Within r2SCAN0, Cr$_{2}$(SO$_{4}$)$_{3}$ (R-3) is found to have a spin contribution to the Cr magnetic moment of 2.46 μ_B.
Within DFT (LDA), Na7Co2O6 (C2/c) is found to have a spin contribution to the Co magnetic moment of 2.27 μ_B and a spin contribution to the O magnetic moment of 0.27 μ_B.
Within HSE06+D3, CeOs$_{4}$P$_{12}$ (Im-3) is found to have a calculated minimum direct energy gap of 0.40 eV. As measured, it has an optical gap of 0.3 eV (filled skutterudite, optical).
Within rev-vdW-DF2, GdAgGe (P-62m) is found to have a magnetic moment of 2.34 μB per atom.
Within BEEF-vdW, cubic Laves phase LuAl2 (Fd-3m) is found to have a unit-cell parameter a of 7.739 Å. Experiment gives it a = 7.742 Å (powder XRD).
Within DFT-PBE, Sm$_{2}$Ti$_{2}$O$_{5}$S$_{2}$ (I4/mmm) is found to have a unit cell dimension c of 23.231 Å. As measured, it has a = 3.819, c = 22.964 Å (diffraction).
Within r2SCAN, at 300 K with vibrations, PrRu4P12 (Im-3) is found to have a V/N of 15.6 Å³/atom.
Within QSGW, Ba$_{3}$InS$_{4}$Cl (I4/mcm) (r2SCAN+rVV10 optimized structure) is found to have a calculated minimum direct energy gap of 5.25 eV.
rock-salt LiBr (Fm-3m) was studied in PET-OMATPES (a learned potential that was trained on r2SCAN), at its own relaxed structure and not DFT's, where its ΔE$_{f}$ equals -1.76 eV/atom. When LiBr (Fm-3m) is measured, the formation enthalpy is -83.9 kcal/mol, or -1.82 eV/atom (NaCl type, 298 K).
Within HSE06+D3, pyrite-type RhSe$_{2}$ (Pa-3) is found to have a unit-cell parameter a of 5.935 Å. Measurements on it find a = 6.002 Å (pyrite).
CaTa$_{2}$O$_{6}$ (Pnma) was studied in r2SCAN0, where its optical dielectric constant equals 4.07.
Within DFT (r2SCAN), rock-salt CoO is found to have a calculated minimum direct energy gap of 1.44 eV.